Computed values

formula & space group & case & theory & result & experiment \\
\hline
K1 O12 P3 Th2 & R-3c & - & r2SCAN & total magnetic moment per atom 0.00 μB per atom & - \\
MgMnO2 & I41/amd & - & r2SCAN+U & ρ 4.54 g cm⁻³; energy above the lowest-energy combination of other phases 23 meV atom⁻¹ & - \\
Ge4 S1 Se3 & Pmn2_1 & - & HSE06 & calculated E_g 1.17 eV & GeS0.25Se0.75 (alloy, Pnma): band gap = 1.27 eV (nanostructure, diffuse reflectance) \\
Ag2 Cd1 Ge1 Se3 Te1 & Cm & Pd_Ag defect & r2SCAN+rVV10, against HSE06's band edges & deepest defect level measured from the nearest band edge 0.17 eV; depth of the donor charge transition level from the CBM 0.53 eV; classical carrier capture barrier ΔE_b 0.41 eV; peak position of the acceptor luminescence band 0.42 eV & - \\
B2 C4 Ta5 & Immm & - & r2SCAN & V/N 10.4 Å³/atom & - \\
Ag1 Ba14 F46 Tl6 & P-3 & - & r2SCAN & V/N 16.9 Å³/atom & - \\
Au3 Pb7 Pt7 Sc3 Sn3 Zr7 & R3m & - & r2SCAN+rVV10 & total magnetic moment per atom 0.00 μB per atom & - \\
Pb2TiOF6 & P1 & - & r2SCAN & ρ 6.82 g cm⁻³; energy above the lowest-energy combination of other phases 17 meV atom⁻¹; atomization energy per atom 4.81 eV per atom & - \\